- HfTi2Cr2N5 (space group R3m), -3.6% biaxial strain in the (10-10) plane, other dimensions held: DFT-HSE06 net moment 0.45 μB per atom
- AgAsC$_2$Mn$_4$ (space group #187): BEEF-vdW net moment 1.06 μB per atom
- Zr2CrMnCo2 (space group Cmcm), +3% biaxial strain in the (100) plane, other dimensions held: DFT-r2SCAN (remark: doubtful: it relaxed to a cell whose proportions differ from the given one's by over 8%) net moment 1.16 μB per atom
- FeMnPtTi (space group #216): DFT-r2SCAN (remark: doubtful) net moment 1.26 μB per atom
- FeNi$_2$O$_6$Rh (space group #146), R3 order with 100% unlike pairs: DFT-HSE06 (remark: doubtful: the run may have ended in a false, metastable or unconverged electronic or spin state) net moment 0.30 μB per atom
- Co$_4$Ga (space group #87), -3.6% biaxial strain in the (001) plane, other dimensions held: DFT-r2SCAN net moment 1.29 μB per atom
- AgCo$_2$Ir$_2$Ni (space group #38), spins 120° spiral: DFT-PBEsol net moment 0.00 μB per atom
- CrO$_8$RbS$_2$ (space group #147): Hartree-Fock net moment 0.25 μB per atom [experiment: saturation moment per atom = 0.25 μB (powder, 1.8 K, magnetisation against field)]